DFT results

| Compound | Symmetry | Case | Theory | Remark | Result | experimental value |
|---|---|---|---|---|---|---|
| CdO | P4/nmm, tetragonal | - | PBE+D3(BJ) | without LO-TO splitting | top zone-centre optical mode 445 cm⁻¹ | CdO (rocksalt, Fm-3m): highest zone-centre phonon 262 cm⁻¹ (infrared measurements) |
| Ni6PtFe | P4/mmm, tetragonal | - | GGA-PBE | - | ΔHf -0.1 eV per atom | - |
| Ga2LuAlO6 | R3 | -1% uniaxial strain along [0001] | GGA-PBE | - | mean transverse normal strain 0.197 % | - |
| Cs2SeBr6 | Fm-3m, cubic | - | PBE+D3 | - | V/N 37 Å³/atom | - |
| CaBa2Si6 | P-3m1, trigonal | - | GGA-PBEsol | - | V/N 23 Å³/atom | - |
| lacunar spinel GaMo4Se8 | - | +0.5% isotropic strain within the (111) plane | GGA-PBEsol | doubtful: the cells may differ in a second way, such as a distortion that only some of them made, so their differences needn't come from the stated change | lattice constant a 10.12 Å; mass density 6.960 g/cm^3; average nearest-neighbour interatomic distance 2.437 Å; shortest bond length from Ga to its first coordination sphere 2.411 Å; longest Ga bond length in the first coordination shell 2.412 Å; out-of-plane strain ε⊥ for the (111) orientation -1.040 % | unstrained GaMo4Se8 (F-43m): a = 10.165 Å (100 K, diffraction) |
| RuSrO3 | Imma, orthorhombic | sheared by +4.5% between the [010] and [100] axes | GGA-PBEsol | - | calculated E_gap 0.0 eV | unstrained RuSrO3 (Pnma): band gap 0 eV (a metal, no gap) |
| RuCaO2Se | P4/mmm, tetragonal | - | PW91 | doubtful | spin polarisation near the Fermi level 11.82 %; largest local magnetic moment (spin contribution) 0.227 Bohr magnetons | - |